DFT results

Calculations on the (11-20) surface of BaZrO3 in R-3c (8.9 Å film) with HISS yield a calculated smallest direct gap of 5.811 eV. Experimentally, bulk BaZrO3 (cubic perovskite, Pm-3m) has a smallest direct gap of 4.89 eV (UV-visible transmittance). With HSE06, we obtain for ScSH in P-6m2 a calculated smallest direct gap of 1.690 eV. With HSE06, we obtain for the (100) surface of Ba2HfSe4 in I4/mmm (12.8 Å film) a calculated smallest direct gap of 1.656 eV. With r2SCAN+rVV10, we obtain for a sheet of SnGeTe2 in R3m (1 layer) a calculated smallest direct gap of 1.268 eV.